SnGaSiN3 (Cc)
functional: DFT (LDA)
E$_{form}$: -0.64 eV atom⁻¹

ordered KAl$_{0.5}$In$_{0.5}$Sb (Cm)
functional: DFT (LDA)
θ$_D$ from the mean sound velocity: 160.6 K

Ta$_{15}$Ru (Pm$\bar{3}$m)
functional: DFT-PBEsol
cell volume per atom: 17.4 Å3/atom

Ti$_2$SnS$_4$Te$_2$ (Cm)
functional: rVV10
electronic density of states near the Fermi level (within about 0.2 eV): 0.301 states/eV per atom

Mo2V2STe7 (P3m1)
functional: r2SCAN+D3(BJ)
electronic density of states near the Fermi level (within about 0.4 eV): 0.305 states/eV per atom
spin polarization near E$_F$: 21.90 %
largest on-site spin moment: 1.263 Bohr magnetons

NbNi$_2$Al$_5$ (I4/mmm)
functional: DFT-PBEsol
C33: 237.4 GPa
C44: 108.3 GPa
Poisson's ratio from the Hill-averaged bulk and shear moduli: 0.240
speed of sound (longitudinal, polycrystalline): 7.162 km/s
transverse elastic wave velocity in the polycrystal: 4.189 km/s
θ$_D$ from the mean sound velocity: 577.5 K

MgLa$_2$SiO$_6$ (R$\bar{3}$), -1.2% (0001) biaxial strain
functional: DFT-HSE06
calculated band gap E$_g$: 5.47 eV

PtPd$_3$Co$_4$ (I4/mmm)
functional: PET-OMat-S (machine-learned potential)
remark: without LO-TO splitting
top zone-centre optical mode: 229 1/cm

Eu$_3$SnZnTe$_5$ (R3m)
functional: DFT-r2SCAN
magnetic moment per atom: 2.10 μB/atom

BeHg3Se3Te (Amm2)
functional: DFT (LDA)
remark: doubtful: it includes the strain energy of another functional's geometry
E$_{form}$: -0.21 eV atom⁻¹

C$_{28}$H$_{24}$N$_2$O$_4$S$_4$ (P$\bar{1}$), P = 3 GPa
functional: r2SCAN+rVV10
calculated min. direct gap: 1.274 eV

thallium(I) nitrite (P3$_1$21), -2.4% (0001) biaxial strain
functional: DFT-HSE06
calculated band gap E$_g$: 3.04 eV

In$_3$PAs$_2$ (Pm), ordered, space group Pm, 44% unlike pairs
functional: DFT-HSE06
calculated band gap E$_g$: 0.65 eV
measured: In3PAs2 (alloy, F-43m): band gap = 0.7 eV (0 K, transmission edge and photoluminescence)

RuAl2 (Fddd), +2% biaxial strain in the (001) plane
functional: DFT-r2SCAN
strain energy: 12.36 meV per atom
half-trace of the in-plane stress tensor (compression negative): 6.865 GPa

nickel(II) oxide (R$\bar{3}$m), [1$\bar{1}$00] axis strained uniaxially by -0.75%
functional: PBEsol+SOC
remark: doubtful
effective mass of electrons: 0.90 m0

Rb2PdH6 (Fm-3m), +1% biaxial strain in the (001) plane
functional: G0W0+BSE
ground-state direct-exciton binding energy: 1.396 eV
n$_{BSE}$(589 nm): 1.760

TiWPd$_2$Si$_2$ (P2$_1$/m)
functional: LAK
calculated band gap E$_g$: 0.00 eV

ordered ZrNBr$_{0.5}$I$_{0.5}$ (Pmm2)
functional: DFT (LDA)
remark: doubtful
harmonic mean of the directional hole effective masses: 0.424 m0

alpha-calcium fluoride, uniaxial ε_[111] = +1%, ε$_⊥$ = 0
functional: DFT-r2SCAN
effective mass of electrons: 0.56 m0

CuCo$_2$IO$_6$ (R3)
functional: CHGNet 0.3.0 (machine-learned potential)
C11: 210.9 GPa
C12: 144.1 GPa
C13: 105.5 GPa
C33: 157.8 GPa
C44: -23.89 GPa

GeH$_8$ (I$\bar{4}$m2), P = 1 GPa
functional: r2SCAN+D3(BJ)
remark: doubtful: two programs disagree under rev-vdW-DF2
harmonic mean of the directional hole effective masses: 2.102 m0

CsSc5S8 (C2/m)
functional: DFT-HSE06
calculated min. direct gap: 2.740 eV

C$_2$N$_2$S$_3$ (Pnma)
functional: HSE12s
remark: doubtful
harmonic mean of the directional hole effective masses: 2.206 m0

LaY$_4$Cd$_5$ (P4/mmm)
functional: DFT-HSE06
remark: doubtful: it includes the strain energy of another functional's geometry
E$_{form}$: -0.40 eV atom⁻¹

ordered Hf$_{0.5}$Zr$_{0.5}$O$_2$ (I4$_1$/a)
functional: DFT-r2SCAN
ΔE relative to I41/amd: -31.49 meV per atom

NbW$_3$S$_4$Se$_4$ (P$\bar{6}$m2)
functional: HSE06+D3(BJ)
electronic density of states near the Fermi level (within about 0.4 eV): 0.161 states/eV per atom

CoTi$_2$VO$_6$ (R3)
functional: DFT-r2SCAN
largest on-site spin moment: 2.560 Bohr magnetons

LiCuBi$_2$O$_2$S$_2$ (P$\bar{4}$m2)
functional: r2SCAN+D3(BJ)
E$_{form}$: -1.09 eV atom⁻¹

V2CoIrSi2 (P-4m2), +1% uniaxial strain along [110]
functional: DFT-PBEsol
strain energy: 0.861 meV per atom
tension-positive uniaxial stress: 1.975 GPa

TaIrCuIn (F$\bar{4}$3m)
functional: RPA@r2SCAN
E$_{form}$: -0.26 eV atom⁻¹

AlInS3 (R3m)
functional: r2SCAN+D3(BJ)
cell volume per atom: 21.4 Å3/atom

SrCuSeF (P4/nmm), +1.5% (001) biaxial strain
functional: PBEsol+D3(BJ)
cell volume per atom: 17.1 Å3/atom
measured: unstrained SrCuSeF (P4/nmm): volume = 18.25 Å³/atom (diffraction)